Computed values

1. AgIn$_5$S$_4$Se$_4$ (P$\bar{4}$2m, #111), zirconium-for-indium substitution (ZrIn) (next to 2 S and 2 Se), substituted fraction x = 1/10: r²SCAN unit cell dimension a 5.796 Å, unit-cell parameter c 11.61 Å, avg. dopant–NN distance (4 neighbors) 2.501 Å, relative change in mean atomic volume 1.043 %
2. In4Al3P2As5 (P1), Si substituting for As (site 2 of 5), 1 in 10: r²SCAN unit cell dimension a 4.092 Å, b 7.163 Å, unit-cell parameter c 12.56 Å, avg. dopant–NN distance (4 neighbors) 2.537 Å, relative change in mean atomic volume -0.100 %
3. ordered GeS$_{1.5}$Se$_{0.5}$ (Cm, #8), phosphorus-for-sulfur substitution (PS) (site 2 of 3), 5.56% P substitution: r2SCAN+D3(BJ) unit cell dimension a 10.74 Å, b 5.930 Å, unit-cell parameter c 5.930 Å, avg. dopant–NN distance (2 neighbors) 2.326 Å, relative change in mean atomic volume -0.520 %
4. Nb-Rh-Au compound Nb$_2$RhAu$_2$ (Immm, #71): r²SCAN unit cell dimension a 2.862 Å, b 4.042 Å, unit-cell parameter c 14.36 Å
5. Li-Zr-Pd-Al compound LiZrPdAl (F$\bar{4}$3m, #216), tantalum-for-zirconium substitution (TaZr), substituted fraction x = 1/8: r²SCAN unit cell dimension a 6.323 Å, avg. dopant–NN distance (8 neighbors) 2.685 Å, relative change in mean atomic volume -0.734 %
6. In2Ga3N5 (I-4m2), O substituting for N (site 2 of 3), 1 in 25: r²SCAN unit cell dimension a 3.312 Å, unit-cell parameter c 23.73 Å, avg. dopant–NN distance (4 neighbors) 2.123 Å, relative change in mean atomic volume 0.573 %
7. ordered Cs$_2$Cd$_{0.5}$Zn$_{0.5}$Pb (C2/m, #12), aluminum-for-zinc substitution (AlZn), substituted fraction x = 1/4: r²SCAN unit cell dimension a 8.839 Å, b 12.14 Å, unit-cell parameter c 6.943 Å, avg. dopant–NN distance (2 neighbors) 2.697 Å, relative change in mean atomic volume -0.359 %
8. Y$_8$Sb$_3$PTe$_4$ (R$\bar{3}$m, #166): r²SCAN unit cell dimension a 8.647 Å, unit-cell parameter c 21.37 Å
9. ordered Hf$_{0.5}$Zr$_{1.5}$AlC (P3m1, #156): r²SCAN unit cell dimension a 3.304 Å, unit-cell parameter c 14.54 Å
10. NbWS$_2$Te$_2$, chlorine-for-sulfur substitution (ClS) (next to 2 Nb and 1 W) in a sheet, substituted fraction x = 1/12: r²SCAN unit cell dimension a 3.406 Å, b 5.922 Å, out-of-plane distance between the outermost atoms 3.960 Å, avg. dopant–NN distance (3 neighbors) 2.502 Å, relative change in area per atom -0.540 %
11. MgAg2GeO4 (I-4), Au substituting for Mg, 1 in 4: r²SCAN unit cell dimension a 5.031 Å, unit-cell parameter c 8.814 Å, avg. dopant–NN distance (4 neighbors) 2.300 Å, relative change in mean atomic volume 1.443 %
12. ZrTi2H4 (Fd-3m), W substituting for Ti, 1 in 16: r²SCAN unit cell dimension a 8.119 Å, avg. dopant–NN distance (6 neighbors) 1.858 Å, relative change in mean atomic volume -0.249 %
13. Rb$_2$Cu$_2$ZrS$_4$ (rubidium copper zirconium sulfide) (C2/m, #12): r²SCAN unit cell dimension a 14.02 Å, b 3.834 Å, unit-cell parameter c 7.738 Å, ρ$_{calc}$ 4.350 g/cm³, average nearest-neighbor distance ⟨d$_{NN}$⟩ 2.559 Å, β angle of the conventional unit cell 108.2 deg
14. K$_2$FeGeTe$_4$ (I$\bar{4}$2m, #121), silver-for-iron substitution (AgFe), substituted fraction x = 1/4: r²SCAN unit cell dimension a 8.614 Å, unit-cell parameter c 7.077 Å, avg. dopant–NN distance (4 neighbors) 2.888 Å, relative change in mean atomic volume -0.215 %
15. Mn$_2$Sn$_3$O$_8$ (manganese tin oxide) (C2/m, #12): r²SCAN unit cell dimension a 10.28 Å, b 6.206 Å, unit-cell parameter c 5.386 Å
16. ZrTiTe4 (P2/m): r2SCAN+D3(BJ) unit cell dimension a 6.607 Å, b 3.886 Å, unit-cell parameter c 6.737 Å [lab value: c = 6.55 Å (X-ray diffraction, on the paper's own axes)]
17. 1T-silicon ditelluride: r2SCAN+D3(BJ) unit cell dimension a 3.780 Å, unit-cell parameter c 6.733 Å
18. damiaoite (PtIn$_2$), tin-for-platinum substitution (SnPt), 25% Sn substitution: r²SCAN unit cell dimension a 6.545 Å, avg. dopant–NN distance (8 neighbors) 2.974 Å, relative change in mean atomic volume 6.726 %
19. IrRh2Ni2Al5 (R3m): r²SCAN unit cell dimension a 4.159 Å, unit-cell parameter c 25.56 Å
20. lanthanum stannate pyrochlore, silicon-for-oxygen substitution (SiO) (next to 2 Sn), substituted fraction x = 1/28: HSE06 unit cell dimension a 10.83 Å, avg. dopant–NN distance (2 neighbors) 2.394 Å, relative change in mean atomic volume 3.639 %
21. Ti$_3$WSi$_8$ (titanium tungsten silicide) (C222, #21), germanium-for-silicon substitution (GeSi) (next to 9 Si, 4 Ti and 1 W), substituted fraction x = 1/16: r²SCAN unit cell dimension a 8.228 Å, b 8.529 Å, unit-cell parameter c 4.740 Å, avg. dopant–NN distance (14 neighbors) 2.825 Å, relative change in mean atomic volume 0.819 %
22. ordered Mg$_{0.25}$Cd$_{0.5}$Hg$_{0.25}$Se (I$\bar{4}$2m, #121): PBEsol unit cell dimension a 6.045 Å, unit-cell parameter c 12.15 Å, ρ$_{calc}$ 5.725 g/cm³, average nearest-neighbor distance ⟨d$_{NN}$⟩ 2.597 Å, avg. distance from Cd to its 4 NNs 2.628 Å
23. ordered Hg$_{0.4}$Zn$_{0.6}$Se$_{0.8}$Te$_{0.2}$ (R3m, #160): HSE06 unit cell dimension a 4.228 Å, unit-cell parameter c 51.96 Å, ρ$_{calc}$ 6.446 g/cm³, average nearest-neighbor distance ⟨d$_{NN}$⟩ 2.550 Å, minimum nearest-neighbour distance 2.454 Å
24. CaV$_2$O$_5$ (calcium vanadium oxide) (P2$_1$/m, #11): r²SCAN unit cell dimension a 4.928 Å, b 3.571 Å, unit-cell parameter c 11.32 Å
25. MgCo$_6$AsP$_3$ (P$\bar{6}$m2, #187): r²SCAN unit cell dimension a 6.597 Å, unit-cell parameter c 3.367 Å
26. Ga$_3$Al$_2$B$_3$P$_8$ (P222, #16), silicon-for-gallium substitution (SiGa) (site 2 of 2), substituted fraction x = 1/6: r²SCAN unit cell dimension a 5.084 Å, b 5.107 Å, unit-cell parameter c 10.32 Å, avg. dopant–NN distance (4 neighbors) 2.272 Å, relative change in mean atomic volume -0.730 %
27. Ca2CuZn4Ge3 (C222), Ga substituting for Ge (4-fold site), 1 in 9: PBEsol unit cell dimension a 5.741 Å, b 5.783 Å, unit-cell parameter c 10.76 Å, avg. dopant–NN distance (4 neighbors) 2.479 Å, relative change in mean atomic volume 0.103 %
28. Sr$_2$Ti$_3$O$_8$ (strontium titanium oxide) (C2/m, #12), tantalum-for-titanium substitution (TaTi) (site 2 of 2), substituted fraction x = 1/6: r²SCAN unit cell dimension a 11.76 Å, b 6.206 Å, unit-cell parameter c 5.142 Å, avg. dopant–NN distance (6 neighbors) 2.006 Å, relative change in mean atomic volume 1.814 %
29. V-Cr compound V$_3$Cr$_2$ (I4/mmm, #139), copper-for-chromium substitution (Cu$_\text{Cr}$), substituted fraction x = 1/10: r²SCAN unit cell dimension a 2.909 Å, unit-cell parameter c 14.64 Å, avg. dopant–NN distance (8 neighbors) 2.567 Å, relative change in mean atomic volume 0.139 %
30. antiperovskite K$_3$OBr: HSE06 unit cell dimension a 5.221 Å
31. Nb2Mo2S3Se5 (Cm), As substituting for Se (site 1 of 5), 1 in 15: r2SCAN+D3(BJ) unit cell dimension a 15.80 Å, b 3.338 Å, unit-cell parameter c 11.55 Å, avg. dopant–NN distance (3 neighbors) 2.550 Å, relative change in mean atomic volume -0.423 %
32. ordered Ta$_{0.6}$Nb$_{0.4}$W (P2/m, #10): r²SCAN unit cell dimension a 2.795 Å, b 4.543 Å, unit-cell parameter c 13.23 Å